At the r²SCAN+D3(BJ) level, titanium ditelluride in P63mc (+3% biaxial strain in the (0001) plane) shows a strain along the (0001) plane normal of -2.251 %.
At the DFT-r2SCAN level, silver iodate in R3m (remark: without LO-TO splitting) shows a highest optical phonon frequency at Γ of 746 cm^-1.
According to DFT-PBEsol, NbTiN in P4/nmm has a stiffness matrix element C33 of 264.2 GPa, a stiffness matrix element C44 of 68.20 GPa, a Drude ħω_p (rms average over x, y and z) of 5.188 eV, an intraband plasma frequency ω_p (E ∥ ab) of 6.238 eV, a Drude plasma energy ħω_p along the c axis of 1.711 eV and a directionally averaged resistivity–mean free path product of 12.65 10⁻¹⁶ Ω m².
At the DFT-HSE06 level, Rb2TlI3 in Immm (-1.5% biaxial strain in the (001) plane) shows a theoretical band gap E_g of 4.18 eV.
At the DFT-PBEsol level, Au3Ag4 in Immm (+3.6% uniaxial strain along [010]) (remark: without LO-TO splitting) shows a highest optical phonon frequency at Γ of 160 cm^-1.
At the DFT-HSE06 level, BaCoNiSb2 in I-4m2 (remark: doubtful: it relaxed to a cell whose proportions differ from the given one's by over 8%) shows a volume per atom of 23.2 Å³/atom.
At the DFT-HSE06 level, Sr2Ir2AlSi in P4mm shows a volume per atom of 23.8 Å³/atom.
According to SCAN, aluminum arsenate in P21 has a theoretical direct band gap of 4.979 eV.
At the r²SCAN+SOC level, In2Sc2Zr in I4/mmm shows a volume per atom of 23.5 Å³/atom.
At the DFT-PBEsol level, Ca3InO in Pm-3m (remark: doubtful) shows an electronic mean free path at T = 300 K of 3.423 nm.
At the v2-sregTM level, PbGe3 in I-42d (on the lattice of SnGe3) shows a density of states within about 0.2 eV of the Fermi energy of 0.039 states/eV per atom.
According to BEEF-vdW, MgMoN2 in P63/mmc has a volume per atom of 9.9 Å³/atom. Experimentally, it has a volume of 9.68 Å³/atom (298 K, diffraction).
According to DFT-PBEsol, In4BSb5 in R3m has a minimum optical phonon frequency ω_min at the Γ point (imaginary modes negative) of 24.68 cm^-1.
At the DFT-r2SCAN level, Ba4Mg2BiAsSb2 in Pm shows a theoretical direct band gap of 0.983 eV.
According to PBEsol+DMFT, B11 TiAg (+2.4% uniaxial strain along [110]) has a largest persistent d-electron local moment in the paramagnet of 0.021 Bohr magnetons, a highest instantaneous on-site magnetic moment of the d electrons of 1.674 Bohr magnetons and a m*/m_band of 1.129.
According to HSE12s, BaCu2SiSe2Te2 in C2 has a theoretical direct band gap of 2.173 eV, a direction-averaged hole mass m_h (harmonic mean) of 1.290 m_0, a G_Hill of 16.00 GPa, an E_Hill of 40.96 GPa, a Poisson's ratio (Voigt–Reuss–Hill average) of 0.280 and a polycrystalline P-wave velocity of 3.161 km/s.